optB88-vdW gives NbAg3Se2Te2 (Fmm2) (constrained to the K3NbSe2Te2 lattice) a theoretical direct gap Eg,dir of 1.277 eV.
DFT-PBEsol predicts that the Au-Ag-Bi compound Au2Ag6Bi (Immm) has a volume per atom of 18.1 Å3/atom.
PET-OMat-S+D3(BJ) (machine-learned potential) predicts that HgCuLiSiS4 (I-4) has a volume per atom of 19.3 Å3/atom.
r2SCAN+D3(BJ) gives C10H6Cl2N2S2 (P-1) (at p = 1 GPa) a lattice parameter a of 5.998 Å, a unit cell dimension b of 7.099 Å, a cell parameter along the c axis of 12.30 Å, a volumetric mass density of 1.887 g/cc, an average nearest-neighbor distance of 1.301 Å and a shortest N–neighbor distance in the first coordination shell of 1.295 Å.
rVV10 gives C6H18N8O6S2 (P-1) (biaxially strained by -3.6% in the (001) plane, cell otherwise fixed) an energy relative to the unstrained structure of 4.458 meV per atom and an average in-plane stress (σxx + σyy)/2 (tensile > 0) of -2.476 GPa.
DFT (LDA) gives Mg7Zn (P-6m2) (-1% uniaxial strain along [1-100]) (remark: doubtful) a density of states within about 0.2 eV of the Fermi energy of 0.299 states/eV per atom.
SevenNet-l3i5 (machine-learned potential) predicts that cadmium zinc sulfide (Cd2ZnS3) (I4/mmm) has a volume per atom of 19.6 Å3/atom.
AM05 gives barium magnesium gold silicide (BaMgAuSi2) (I-4m2) a formation energy of -0.50 eV per atom.
DD-r2SCANH predicts that CsAsF4 (C2) has a theoretical direct gap Eg,dir of 8.950 eV.
HSE06+BSE gives the Li-Nb-Co-Al compound LiNbCoAl (F-43m) (ε_[110] = -0.8%, uniaxial) a median optical transition energy of 2.601 eV.
PBEsol+SOC predicts that the Fe-Co compound Fe7Co2 (P-3m1) (ε_biax = +1.5% in the (0001) plane) has a total magnetic moment per atom of 2.31 μB per atom.
DFT-HSE06 predicts that Sc3Au3S3Te2Se (Cm) has an effective mass of electrons of 0.50 m_e.
DFT-PBEsol predicts that the Mo-Al compound Mo5Al2 (R-3m) has a volume per atom of 15.2 Å3/atom.
PET-OMAD-S (machine-learned potential) gives magnesium cadmium zinc sulfide (MgCdZn4S6) (P3m1) a frequency of the lowest Γ-point optical mode (negative values denote imaginary frequencies) of 34.59 cm-1.
HSE06+D3(BJ) predicts that C12H4Br4O2 (P2_1/c) (at p = 6 GPa) (remark: without LO-TO splitting) has a highest optical phonon frequency at Γ of 3263 cm-1.
DFT-PBEsol gives y-Y2Si2O7 (ε_biax = -1% in the (001) plane) a volume per atom of 12.6 Å3/atom. Measurements on unstrained Y2Si2O7 (P21/m) find a volume of 12.79 Å³/atom (diffraction).
PBEsol+SOC gives zirconium titanium selenide (ZrTiSe4) (P2/m) a density of states within about 0.2 eV of the Fermi energy of 0.221 states/eV per atom.
DFT-PBEsol predicts that NiV3Ge2Si2 (Pmm2) has a formation energy of -0.30 eV per atom.
BEEF-vdW predicts that Zr4C2PSe (P-6m2) has a formation energy of -1.17 eV per atom.
MS-PBEl gives hafnium niobium molybdenum carbide (HfNb2MoC4) (C2/m) (ε_[001] = +0.75%, uniaxial) a volume per atom of 11.3 Å3/atom.
EAM (force field) gives the Fe-Pd compound Fe3Pd (Pmmn) a frequency of the lowest Γ-point optical mode (negative values denote imaginary frequencies) of 97.01 cm-1.
HSEsol predicts that the Ti-Mn-Pt-Zn compound TiMnPtZn (I-4m2) has a total magnetic moment per atom of 0.00 μB per atom.
DFT-r2SCAN predicts that CdAg2SiSTe3 (Cm) has a formation energy of -0.29 eV per atom.
PET-OMAD-S (machine-learned potential) gives magnesium lead tin telluride (MgPb2Sn2Te5) (R3m) a formation energy of -0.42 eV per atom.
PET-MAD-S 1.6 (machine-learned potential) predicts that Cu9NTe3 (Pm-3m) has a modulus of rigidity (Hill average) of 12.03 GPa, a polycrystalline Young's modulus (Hill) of 34.54 GPa, an elastic constant C11 of 100.2 GPa, an elastic constant C12 of 83.88 GPa, an elastic constant C44 of 15.60 GPa and a VRH Poisson's ratio of 0.436.
DFT-HSE06 gives Mn8Te3Se5 (Cm) (remark: not the ground state) a density of states within about 0.4 eV of the Fermi energy of 0.245 states/eV per atom, a spin polarization near the Fermi level of 36.31 % and a maximum site-projected spin moment of 4.384 Bohr magnetons.
DFT-HSE06 predicts that lithium cadmium indium selenide (LiCd2InSe4) (I-42m) (biaxially strained by +3% in the (001) plane, cell otherwise fixed) has an effective mass of electrons of 0.17 m_e.
rVV10 gives SnSeTe (C2/m) (constrained to the PtSeTe lattice) a bulk modulus K of 104 GPa.
DFT-r2SCAN gives NbIr2Al3 (P4/mmm) a density of states within about 0.2 eV of the Fermi energy of 0.215 states/eV per atom, a modulus of rigidity (Hill average) of 117.4 GPa, a polycrystalline Young's modulus (Hill) of 296.0 GPa, an elastic constant C11 of 396.9 GPa, an elastic constant C12 of 113.4 GPa and an elastic constant C13 of 141.3 GPa.
MACE-MPA-0 (machine-learned potential) gives Al6Rh2IrCo2Ru (Fmm2) a modulus of rigidity (Hill average) of 116.3 GPa, a polycrystalline Young's modulus (Hill) of 293.8 GPa, an ω_max(Γ) of the simulation cell of 384.8 cm-1, an energy measured from that of the Pmm2 ordering with an unlike-pair fraction of 33% of 1.629 meV per atom, a VRH Poisson's ratio of 0.264 and a longitudinal sound speed in the polycrystalline material of 6.600 km s⁻¹.
DFT-PBEsol predicts that the Ba-Ag-Ni-Al compound BaAgNiAl5 (C2) has a density of states within about 0.4 eV of the Fermi energy of 0.322 states/eV per atom.
DFT-HSE06 predicts that GaAl5NP3As2 (Pm) has a theoretical VBM–CBM gap of 0.86 eV.